Computed values

r²SCAN gives La2RhIn8 in P4/mmm a V/N of 25 Å3/atom. Experiment gives La2RhIn8 (P4/mmm) a volume of 24.77 Å³/atom (293 K, diffraction).

MS-PBEl predicts that CoPt3 in Pm-3m (-1% uniaxial strain along [001]) has a D(E) averaged from about 0.2 eV below to about 0.2 eV above EF of 1.358 states/eV per atom, a ⟨vF⟩ of 3.279 10⁵ m/s, a degree of spin polarisation around EF of -48.96 % and a maximum site-projected spin moment of 2.181 μB. In experiments on unstrained CoPt3 (Cu3Au type, Pm-3m), the ordered moment is 1.64 μB (for Co, atomically ordered).

DFT-LDA predicts that K2AlF6 in P-3m1 (at 10 GPa) has a D(E) averaged from about 0.2 eV below to about 0.2 eV above EF of 1.270 states/eV per atom.

PBEsol+DMFT gives ZrIrCo in Imma (-1.5% biaxial strain in the (010) plane) a maximum long-time d-shell magnetic moment in the paramagnetic phase of 0.318 μB, a largest instantaneous d-shell moment m_inst of 1.506 μB and a quasiparticle mass enhancement 1/Z of 1.304.

GGA-PBEsol predicts that Au8Cu2Mn in No. 12 ((100)-plane biaxial strain: -1.5%) has a calculated electronic band gap of 0.0 eV.

DSH predicts that α-silver gallium oxide in No. 166 (uniaxial [0001] strain of +1.6%) has a calculated electronic band gap of 2.4 eV. Experimentally, unstrained AgGaO2 (α, delafossite, R-3m) has a band gap of 2.38 eV.

DFT-LDA gives MoFeIr2 in Pmmm (on the lattice of CrFeIr2) a D(E) averaged from about 0.2 eV below to about 0.2 eV above EF of 0.863 states/eV per atom, a ⟨vF⟩ of 3.677 10⁵ m/s, a degree of spin polarisation around EF of -1.89 % and a maximum site-projected spin moment of 2.105 μB.

GGA-PBEsol gives NbNi2Si in Fm-3m a V/N of 12 Å3/atom.

rVV10 gives antimony pentachloride (SbCl5) in No. 14 a V/N of 27 Å3/atom. In the lab, SbCl5 (P21/c) shows a volume of 27.27 Å³/atom (diffraction).

PET-OMat-S (machine-learned potential) gives Mg5PbSe4Te2 in No. 156 a heat of formation of -1.0 eV/atom.

GGA-PBEsol predicts that Ba2CdF2Se2 in No. 115 (+3.6% [100]/[001] shear strain) has a hole effective mass (harmonic mean over directions) of 0.769 m0, an optical transition energy (median) of 5.441 eV, a total energy per atom referenced to zero strain of 3.094 meV atom⁻¹ and a σ_shear of 1.132 GPa.

HSE predicts that F6RhTl2 in No. 225 (uniaxial [110] strain of -3%) (remark: doubtful: the cells may differ in a second way, such as a distortion that only some of them made, so their differences needn't come from the stated change) has a calculated electronic band gap of 1.4 eV.

MS1 gives RbGeTe2 in I4/mcm (on the lattice of RbSnTe2) a D(E) averaged from about 0.2 eV below to about 0.2 eV above EF of 0.436 states/eV per atom.

PET-OMat-S (machine-learned potential) gives Fe2Sc7Te2 in No. 44 a frequency of the lowest Γ-point optical mode (negative values denote imaginary frequencies) of 59.01 cm^-1.

HSE gives As4In2SnZn in No. 121 a calculated electronic band gap of 0.5 eV.

PET-MAD-S 1.6+D3(BJ) (machine-learned potential) gives AgCl4Li3 in No. 160 an elastic stiffness constant C44 of 4.41 GPa, a polycrystalline Poisson's ratio ν (Hill average) of 0.397, a longitudinal sound velocity vl (polycrystalline) of 3.679 km s⁻¹, a transverse wave speed cT in a polycrystalline solid of 1.518 km s⁻¹ and a Debye temperature (elastic) of 184.4 K.